Q: What does r2SCAN give for Sc2GaN3 in Cmcm, no. 63 ((100)-plane biaxial strain: +3%)?
A: The volume is 13.0 Å³ per atom.

Q: What does PET-OMat-S (machine-learned potential) give for Pd3AuY2 in P4mm, no. 99 (uniaxial strain ε = +1.5% along [100])?
A: The volume is 19.9 Å³ per atom.

Q: What does PBEsol give for L12 InPt3 in Pm-3m, no. 221 (uniaxial strain ε = +0.8% along [110])?
A: The volume is 16.0 Å³ per atom.
In experiments on unstrained InPt3 (Pm-3m), the volume is 15.86 Å³/atom (diffraction).

Q: What does PET-OMAD-S (machine-learned potential) give for IrPdGe in P4/nmm (-1% biaxial strain in the (100) plane)?
A: The volume is 15.3 Å³ per atom.

Q: What does PET-OMat-S (machine-learned potential) give for Cr2Ti2HfN5 in R3m, no. 160?
A: The volume is 9.7 Å³ per atom.

Q: What does PET-OMat-S (machine-learned potential) give for Ba3As2Si2 in Immm, no. 71?
A: The volume is 30.7 Å³ per atom.

Task: estimate the PET-OMat-S (machine-learned potential) result for PbSn2HgTe4 in Cmmm.
Answer: volume 32.5 Å³ per atom

Q: What does SCAN give for CuLaGe in P-6m2, no. 187 ((0001)-plane biaxial strain: +1.5%)?
A: The volume is 22.1 Å³ per atom.

Q: What does r²SCAN-L give for Al5Ti4Pt in P4/m, no. 83 (uniaxial strain ε = +1.2% along [001])?
A: The volume is 15.7 Å³ per atom.

Q: What does PET-MAD-S 1.6 (machine-learned potential) give for S in P3_221, no. 154?
A: The volume is 27.7 Å³ per atom.
Experiment gives S (Fddd) a volume of 25.76 Å³/atom (298 K, diffraction).

Q: What does HSE06 give for Hf2SrBaO6 in Fm-3m, no. 225?
A: The volume is 14.3 Å³ per atom.

Task: estimate the HSE06 result for IrZrSi in Pnma, no. 62.
Answer: volume 15.9 Å³ per atom